| Formula | Space group | Case | expt. | Method | Remark | Result |
|---|---|---|---|---|---|---|
| barite (barium sulfate) | - | - | formation enthalpy = -1473 kJ/mol (barite, 298 K) | BEEF-vdW | - | formation enthalpy -2.27 eV/atom |
| KAg2SbS3 | P-1 | - | volume = 24.70 Å³/atom (293 K, diffraction) | hybrid DFT (HSE06) | - | volume 25.7 Å³ per atom |
| B2 ScAl | Pm-3m | - | - | HSE06+D3 | - | formation enthalpy -0.51 eV/atom |
| antimony trifluoride (SbF3) | Ama2, no. 40 | - | optical gap = 4.3 eV (UV-vis-NIR absorption edge) | AM05 | - | calculated band gap 4.48 eV |
| Mn5Si3-type Si3Zr5 | P6_3/mcm, no. 193 | - | - | r2SCAN+rVV10 | - | energy of cohesion 6.43 eV/atom |
| B2CeCo3 | P6/mmm, no. 191 | - | volume = 11.23 Å³/atom (diffraction) | RPBE | - | volume 11.3 Å³ per atom |
| V5Si3 | I4/mcm | - | volume = 13.21 Å³/atom (diffraction) | hybrid DFT (HSE06) | - | volume 12.6 Å³ per atom |
| cubic double perovskite barium magnesium tungstate | - | - | - | rVV10 | - | formation enthalpy -2.99 eV/atom |
| CTGS (Ca3Ga3TaSi2O14) | P321, no. 150 | - | - | r2SCANh | - | formation enthalpy -2.93 eV/atom |
| FeGe3K2Se8 | P2_1, no. 4 | geometry optimized at the r²SCAN+rVV10 level | band gap = 1.95 eV (monoclinic) | r2SCAN0 | - | calculated band gap 3.10 eV |
| perovskite terbium manganite | - | - | - | r2SCANh | in its own antiferromagnetic order; 4f moments left out | magnetic moment 0.00 Bohr magnetons per atom |
| BaEr2O5Zn | Pnma, no. 62 | - | - | DFT (PBEsol) | of the electrons alone, at long wavelengths | RI 2.15; Δn 0.0223 |